First-principles data

formula	space group	experiment	theory	remark	result
Hf$_2$SiGeO$_8$	#119	-	r2SCAN	-	hole effective mass (harmonic mean over directions) 2.619 m₀; G$_{VRH}$ 106.6 GPa; Young's modulus E in the Hill approximation 277.6 GPa; elastic constant C$_{11}$ 427.5 GPa; elastic constant C$_{12}$ 84.08 GPa; elastic constant C$_{13}$ 154.1 GPa
La$_2$NiTiO$_6$	#148	La2NiTiO6 (P21/c): ordered moment = 2.05 μB (for Ni, 1.5 K, neutron powder diffraction)	PBEsol	not the ground state	hole effective mass (harmonic mean over directions) 0.878 m₀; largest single-site spin moment (m$_{max}$) 1.532 μB
Pb5S2I6	C2/m	-	vdW-DF-cx	-	hole effective mass (harmonic mean over directions) 0.740 m₀
Cs$_2$SnBr$_4$I$_2$	#139	-	r2SCAN	doubtful	hole effective mass (harmonic mean over directions) 1.033 m₀